DFT results

Crystal	Symmetry	Functional	V/N [Å3/atom]	expt.
Y3ScRh	#12	r2SCAN	28.3	-
CaGe(BO3)2	#148	r2SCAN	10.0	-
CuTa4S8	#216	r2SCAN	18.7	-
Sc5HfPd4	#123	r2SCAN	18.9	-
Ag4ScF7	C2/m	r2SCAN	14.9	-
Sc8Co2Al	#12	r2SCAN	21.1	-
Ca8Mn5Ti3O23	Pmm2	r2SCAN+U	11.3	-
BaCuCmSe3	#63	r2SCAN+rVV10	26.2	-
Co2MoGa	P4/mmm	r2SCAN	12.5	-
BaPd2Bi	Pmmn	r2SCAN+rVV10	26.3	-
Ba4P2S	#227	r2SCAN+rVV10	41.8	-
C16H6S6	C2/c	r2SCAN+rVV10	12.4	volume = 12.73 Å³/atom (160 K, diffraction)
YIn(BO3)2	#148	r2SCAN	11.2	-
Ti3Cu5	Fmmm	r2SCAN	13.5	-
FeNiCu	#44	r2SCAN	11.3	-
Nb2MoRu	#123	r2SCAN	16.2	-
La6Sn2Ge	#38	r2SCAN	32.4	-
CePuPS	#160	r2SCAN	23.9	-
Pt2RhIn	#119	r2SCAN	15.9	-
Y3CoNi3	#12	r2SCAN	19.0	-
La2MgAu3Ge4	#115	r2SCAN	21.3	-
Li2NpZrO6	#146	r2SCAN	11.7	-
TiOs3Be8	#156	r2SCAN	9.7	-
RhPd5In2	#55	r2SCAN	15.8	-